Computed values

- AlWTaTi (F-43m): DFT-r2SCAN volume 16 Å³/atom
- RhMo (P4/mmm): r2SCAN+rVV10 resistivity times mean free path, ρλ (in the basal plane) 6.968 10⁻¹⁶ Ω m², resistivity times mean free path, ρλ (along c) 7.846 10⁻¹⁶ Ω m²
- Ca3Sb2S4Te2 (R-3m), (0001) biaxial strain, ε = -0.75%: r2SCAN+D3(BJ) energy relative to the unstrained cell 0.954 meV/atom, mean in-plane stress, positive in tension -0.787 GPa
- Ca2GeSiN4 (I-4): DFT-PBEsol lowest optical phonon at the zone centre (negative if imaginary) 148.7 cm⁻¹, mean electronic relative permittivity 5.362, long-wavelength refractive index (mean over directions) 2.316, birefringence (extraordinary less ordinary index) -0.054
- PtTe2 (P-3m1): rVV10 volume 27 Å³/atom; vs experiment: volume 24.43 Å³/atom (diffraction)
- ZnCd2CaSe4 (R3m), at 2 GPa: evGW0@PBEsol computed band gap 1.8 eV
- Bi2BaO4 (R-3m): GW (G0W0 from r2SCAN) computed smallest direct gap 3.779 eV
- MgO (Fm-3m): LC-ωPBE computed band gap 12.3 eV; vs experiment: band gap 7.7 eV (rock salt)
- Zr3N2 (R-3c): DFT-HSE06 density of states within about 0.2 eV of the Fermi level 0.325 states/eV per atom
- ZnAg2GeTe4 (I-4): vdW-DF-cx formation energy 0.0 eV/atom
- Bi2Sb2SSeTe4 (Cm), +1% strain applied along the [001] axis: optPBE-vdW volume 33 Å³/atom
- Zn3S2Te (I-4m2), -1.5% uniaxial strain along [001]: DFT-r2SCAN lattice constant a 4.021 Å, lattice constant c 16.50 Å, density 4.830 g/cm³, mean distance to the nearest neighbour 2.403 Å, shortest distance from Te to its first shell of neighbours 2.585 Å, longest distance from Te to its first shell of neighbours 2.585 Å
- Ga2RuCa (P4/mmm): DFT-PBEsol volume 17 Å³/atom
- LiIBr2 (P6_3/mmc), +1% strain applied along the [1-100] axis: DFT-r2SCAN energy relative to the unstrained cell 0.179 meV/atom, uniaxial stress, positive in tension 0.179 GPa
- CuMgBa (P4/nmm): DFT-PBEsol elastic constant C33 17.58 GPa, elastic constant C44 12.39 GPa, Drude plasma energy (mean over directions) 4.204 eV, Drude plasma energy (in the basal plane) 4.627 eV, Drude plasma energy (along c) 3.194 eV, resistivity times mean free path, ρλ (mean over directions) 14.42 10⁻¹⁶ Ω m²
- SrNaP (P4/nmm): DFT-PBEsol lowest optical phonon at the zone centre (negative if imaginary) 61.22 cm⁻¹
- Ge7Si3 (Imm2): DFT-HSE06 computed band gap 0.9 eV
- BaTiAs2 (P63/mmc), +2.4% biaxial strain in the (0001) plane: DFT-r2SCAN density of states within about 0.2 eV of the Fermi level 0.260 states/eV per atom, mean in-plane stress, positive in tension 2.368 GPa
- YAuSSe (Cmm2): DD-r2SCANH computed smallest direct gap 1.273 eV
- chalcopyrite InCuSe2 (I-42d), -0.8% strain applied along the [110] axis: DFT-PBEsol (remark: without LO-TO splitting) highest zone-center phonon frequency 212 cm-1; vs experiment: unstrained InCuSe2 (I-42d): highest zone-centre phonon 212 cm⁻¹ (unpolarised far-infrared reflectivity)
- Cu4In3YO8 (R-3m): DFT-HSE06 computed band gap 2.1 eV
- CuTiB (P-3m1): HISS density of states within about 0.2 eV of the Fermi level 0.299 states/eV per atom
- ordered ScGa0.5Al1.5 (R-3m): HSE03+SOC computed band gap 0.0 eV
- rock-salt VC (Fm-3m), +3.38% shear strain between [110] and [001]: DFT-r2SCAN lowest optical phonon at the zone centre (negative if imaginary) 531.2 cm⁻¹
- Nb4InC2P (P-6m2): HISS density of states within about 0.2 eV of the Fermi level 0.354 states/eV per atom
- chalcopyrite-type CuPN2, -2.4% strain applied along the [001] axis: DFT (LDA) energy relative to the unstrained cell 3.886 meV/atom, uniaxial stress, positive in tension -5.423 GPa
- NiAs-type MgTe (P6_3/mmc), (0001) biaxial strain, ε = +0.5%: DFT-r2SCAN static dielectric constant 19; vs experiment: unstrained MgTe (β, wurtzite, P63mc): static permittivity 6.1
- GaIn3Sb4Se4 (Cm): DFT (LDA) mean electron effective mass 0.38 m_e
- CaK2H3F (Immm): mBJ computed band gap 5.7 eV
- HgPbBr2I2 (C2/m): rVV10 volume 36 Å³/atom
- InSnSb (P63mc), -1.2% uniaxial strain along [0001]: DFT-r2SCAN lowest optical phonon at the zone centre (negative if imaginary) 47.02 cm⁻¹
- A15 AuV3, (110) biaxial strain, ε = -0.8%: PET-MAD-S 1.6 (machine-learned potential) energy relative to the unstrained cell 1.309 meV/atom, mean in-plane stress, positive in tension -1.869 GPa